We ran LDA on TiZrN₂ (R3̄m) and found that its D(E) averaged from about 0.4 eV below to about 0.4 eV above EF is 0.390 states/eV per atom.

When a neutral Si_Nb center in NbSiC₂ (P3m1) (36-site supercell) is calculated with PBEsol, the average outward displacement of the defect's nearest neighbors is -0.167 Å and the maximum atomic displacement in the host lattice is 0.257 Å.

When a neutral Ba vacancy in Ba2ZrHfO6 (P4/mmm) (30-atom cell) is calculated with PBE (remark: doubtful), the net spin magnetisation per cell is 0.258 Bohr magnetons and the highest spin moment of any atom is 0.024 Bohr magnetons.

We ran r2SCAN on a NaTl-type ZnLi(111) slab (film thickness 7.0 Å) (remark: doubtful: it includes the strain energy of another functional's geometry) and found that its surface energy per unit area is 0.76 J m-2.

When Cr₈CN₃ (C222) is calculated with MACE-MPA-0 (machine-learned potential), the Debye temperature from elastic wave velocities is 561.9 K.

When SnHfO₄ (P4̄m2) is calculated with SevenNet-l3i5 (machine-learned potential), the average volume per atom is 11.7 Å³ per atom.

We ran optB88-vdW on a Ta_Hf center (site 1 of 2) in Hf₃Si₃P₈ (Imm2) (sublattice concentration 1/6) (remark: doubtful: it includes the strain energy of another functional's geometry) and found that its energy of substitution is 1.20 eV.

We ran PBE on a Bi_W center in WTa₃N₄ (P6̄m2) (sublattice concentration 1/4) and found that its D(E) averaged from about 0.4 eV below to about 0.4 eV above EF is 0.135 states/eV per atom.

When the (101̄1) surface plane of carbon (C) (R3̄) (7.1 Å film with H-terminated surfaces) is calculated with PBEsol, the calculated band gap is 3.08 eV. Measurements on bulk C (phase not stated) find a band gap of 5.47 eV (indirect).

When P substituting for N (next to 4 Ga) in Ga2AlN3 (I-4m2) (1 in 15) is calculated with HSE06@PBE, the calculated max. energy gap near EF is 3.324 eV and the calculated E_LUMO − E_HOMO is 3.324 eV. In the lab, Ga2AlN3 (alloy, P63mc) shows a band gap of 4.09 eV (film, photoluminescence peak).

When W4Mo3 (I4/mmm) is calculated with PBEsol, the elastic stiffness c44 is 127.8 GPa, the VRH Poisson's ratio is 0.300, the vL (polycrystal) is 5.619 km s⁻¹, the polycrystalline transverse sound velocity is 3.006 km s⁻¹ and the Debye temperature from elastic wave velocities is 400.7 K.

We ran PBEsol on an As_Si center in NiCoHfSi₂ (I4̄m2) (sublattice concentration 1/10) and found that its D(E) averaged from about 0.4 eV below to about 0.4 eV above EF is 0.620 states/eV per atom, its near-EF spin polarization is -2.10 %, its net spin magnetisation per cell is 3.229 Bohr magnetons and its highest spin moment of any atom is 0.442 Bohr magnetons.

We ran r2SCAN+D3(BJ) on a Fe_Mo center (next to 2 S and 4 Se) in Mo₂S₃Se (Imm2) (sublattice concentration 1/8) and found that its net spin magnetisation per cell is 2 Bohr magnetons and its highest spin moment of any atom is 2.416 Bohr magnetons.

When a neutral V_I center (next to 3 Cd) in CdPbI₄ (R3̄m) (24-site supercell) is calculated with PBE+D3(BJ) (remark: doubtful), the net spin magnetisation per cell is 0.481 Bohr magnetons and the highest spin moment of any atom is 0.040 Bohr magnetons.

We ran PBEsol on a neutral V_Nb center in lacunar spinel Nb₄GaSe₈ (26-atom supercell, elemental reference states) and found that its energy of formation is 3.17 eV.

We ran PBEsol on the (100) surface plane of silicon(IV) oxide (SiO₂) (Pna2₁) (film thickness 5.1 Å) and found that its electron affinity is 2.93 eV. In the lab, SiO2 (amorphous) shows an electron affinity of 0.9 eV (300 K, approximate).

We ran PET-OMat-S (machine-learned potential) on a Ta_Zr center (4-fold site) in Zr₃GeO₈ (I4̄2m) (sublattice concentration 1/6) and found that its energy of substitution is 2.52 eV.

We ran r2SCAN+D3(BJ) on InGaAlAs3 (Pm) and found that its effective mass of electrons is 0.07 m₀.

When GaInLi₃ (R3m) is calculated with AM05 (remark: doubtful: it includes the strain energy of another functional's geometry), the formation energy from the elements is -0.30 eV atom⁻¹.

When the (010) surface of TaNbP2 (Pmm2) (14.9 Å film) is calculated with PBEsol, the D(E) averaged from about 0.2 eV below to about 0.2 eV above EF is 0.381 states/eV per atom.

We ran rigid-ion Morse (force field) on Si₃GeO₈ (P4̄m2) and found that its average volume per atom is 17.9 Å³ per atom.

We ran PBEsol on Sr₅Sb₃O₁₂ (P1̄) and found that its formation energy from the elements is -2.32 eV atom⁻¹.

We ran WC on a GaInS₂(100) slab (Pmn2₁) (film thickness 9.4 Å) and found that its electron affinity is 4.38 eV.

When a MoHf(010) slab (Cmmm) (film thickness 7.4 Å) is calculated with optB86b-vdW, the work function φ is 4.43 eV.

We ran HSE06@PBE on Cs₃P₂Cl₉ (P3̄m1) and found that its calculated band gap is 2.96 eV.

When Ga₂TeSe (P3m1) is calculated with PBE+D3(BJ), the effective mass of electrons is 0.09 m₀.

We ran r2SCAN on InCu₂La (Fm3̄m) and found that its D(E) averaged from about 0.4 eV below to about 0.4 eV above EF is 0.394 states/eV per atom.

We ran PBE on a Ni₂BaAs₂(001) slab (C2/m) (film thickness 11.8 Å) and found that its surface energy per unit area is 0.60 J m-2.

We ran PBE on the (100) surface of Fe5Ni (Cmmm) (4.0 Å film) and found that its total magnetic moment per atom is 2.45 μB/atom.

We ran HSE06@PBE on ZnMg₄O₅ (Immm) and found that its calculated smallest direct gap is 5.469 eV.

When a neutral Ga_Se center (site 1 of 2) in Ga₃InSe₂S₂ (P3m1) (32-atom supercell, elemental reference states) is calculated with LDA (remark: doubtful: it includes the strain energy of another functional's geometry), the energy of formation is 2.84 eV.

We ran r2SCAN on a neutral Siᵢ center in chalcopyrite magnesium silicon arsenide (32-atom supercell, elemental reference states) and found that its energy of formation is 3.22 eV.